Calculated properties

Crystal & Space group & System & experimental value & Method & Remark & Result \\
\hline
hafnium monocarbide & Fm$\bar{3}$m & same cell size and shape as HfN & unstrained HfC (B1 NaCl, Fm-3m): bulk modulus 242 GPa (298 K) & PET-OMat-S (machine-learned potential) & - & bulk modulus 314 GPa \\
Al$_{3}$PAsSb & P3m1 & - & - & PBE & - & calculated band gap 0.6 eV \\
cubic barium titanium oxide & - & - & volume 13.61 Å³/atom (diffraction) & SCAN & - & volume 13 Å³/atom \\
HfTi$_{2}$MoSi$_{8}$ & Pm & - & - & PET-OMAD-S (machine-learned potential) & without LO-TO splitting & highest zone-center phonon 444 cm-1 \\